{"compound": "Co3IrSi8", "space_group": "R-3m", "system": "at 7.5 GPa", "method": "GGA-PBE", "lattice parameter along the a axis [Å]": 3.767, "cell parameter along the c axis [Å]": 38.02, "D_calc [g/cm³]": 6.329, "average nearest-neighbor distance ⟨d_NN⟩ [Å]": 2.283, "average Ir-site bond length (8 nearest neighbors) [Å]": 2.446}
{"compound": "HfNbTi2O8", "space_group": "Cm", "system": "+0.75% biaxial strain in the (001) plane", "method": "GGA-PBEsol", "lattice parameter along the a axis [Å]": 12.71, "unit cell dimension b [Å]": 3.897, "cell parameter along the c axis [Å]": 6.639, "D_calc [g/cm³]": 5.238, "average nearest-neighbor distance ⟨d_NN⟩ [Å]": 1.908, "shortest center-to-vertex distance in the O coordination polyhedron [Å]": 1.792}
{"compound": "TiS", "space_group": "R-3m", "method": "GGA-PBE", "lattice parameter along the a axis [Å]": 3.447, "cell parameter along the c axis [Å]": 26.67, "D_calc [g/cm³]": 4.354, "average nearest-neighbor distance ⟨d_NN⟩ [Å]": 2.435, "minimum pair distance r_min around Ti sites [Å]": 2.372, "measured": "a = 3.417, c = 26.455 Å (diffraction); TiS (P63/mmc): density = 4.46 g/cm³"}
{"compound": "Co7Pd3", "space_group": "P3m1", "system": "-1% uniaxial strain along [1-100]", "method": "GGA-PBE", "lattice parameter along the a axis [Å]": 2.606, "cell parameter along the c axis [Å]": 20.88, "D_calc [g/cm³]": 9.826, "average nearest-neighbor distance ⟨d_NN⟩ [Å]": 2.502, "shortest center-to-vertex distance in the Co coordination polyhedron [Å]": 2.422, "distance from cobalt to the furthest atom in its first coordination sphere [Å]": 2.673}
{"compound": "CrCu2NiO4", "space_group": "P2/c", "method": "PBE+U", "lattice parameter along the a axis [Å]": 5.982, "unit cell dimension b [Å]": 6.080, "cell parameter along the c axis [Å]": 5.241, "interaxial angle β in the conventional cell [°]": 107.4}
{"compound": "monoclinic O3W", "space_group": "P2_1/c", "system": "-0.8% biaxial strain in the (001) plane", "method": "GGA-PBEsol", "lattice parameter along the a axis [Å]": 7.562, "unit cell dimension b [Å]": 7.438, "cell parameter along the c axis [Å]": 7.729, "D_calc [g/cm³]": 7.085, "average nearest-neighbor distance ⟨d_NN⟩ [Å]": 1.809, "shortest center-to-vertex distance in the W coordination polyhedron [Å]": 1.784, "measured": "O3W (monoclinic, P21/c): a = 7.297, b = 7.528, c = 7.68 Å (powder, P21/n setting, XRD Rietveld refinement, on the paper's own axes); unstrained O3W (P21/c): density = 7.16 g/cm³ (crystalline, approximate)"}
{"compound": "LiBaGaP2", "space_group": "I-4m2", "method": "GGA-PBEsol", "lattice parameter along the a axis [Å]": 3.972, "cell parameter along the c axis [Å]": 13.07, "D_calc [g/cm³]": 4.443, "average nearest-neighbor distance ⟨d_NN⟩ [Å]": 2.634, "shortest center-to-vertex distance in the Ba coordination polyhedron [Å]": 3.349, "distance from barium to the furthest atom in its first coordination sphere [Å]": 3.349}
{"compound": "rock salt PbSe", "space_group": "Fm-3m", "method": "GGA-PBEsol", "lattice parameter along the a axis [Å]": 6.094, "D_calc [g/cm³]": 8.399, "average nearest-neighbor distance ⟨d_NN⟩ [Å]": 3.047, "measured": "a = 6.124 Å (298 K), density = 8.15 g/cm³ (300 K)"}